r²SCAN+rVV10 predicts that F6SeZn [Pnma] has a mean atomic volume of 13.6 Å³ per atom. r²SCAN+rVV10 gives Ge3Se7 [R-3m] a mass density of 5.36 g cm⁻³, an E_compound − E_competing phases of 207 meV/atom, an atomisation energy per atom of 3.17 eV/atom and a DOS(EF) of 0.15 per eV per atom. Experiment gives Ge3Se7 (amorphous, glass) a density of 4.277 g/cm³ (ultrasonic). r2SCAN predicts that Cd2O5Zn3 [P3m1] has a mass density of 6.74 g cm⁻³, an E_compound − E_competing phases of 23 meV/atom, an atomisation energy per atom of 3.54 eV/atom and a DOS(EF) of 0.04 per eV per atom. r2SCAN gives the (0 1 0) face of NbO4Ta [Pc] an ionisation energy of 4.97 eV. r²SCAN+U gives Lu2MnO4 [Cccm] a mean atomic volume of 13.8 Å³ per atom. r²SCAN+U gives sarcopside-type Ni3(PO4)2 [P21/c] a calculated VBM–CBM gap of 3.91 eV. When it is measured, the band gap is 4.74 eV (powder, diffuse reflectance). HSE06 predicts that FeKS2 [C2/c] has a calculated minimum direct band gap of 2.63 eV. r2SCAN gives CaMgO5Rh2 [C2/m] a ΔHf of -1.90 eV/atom.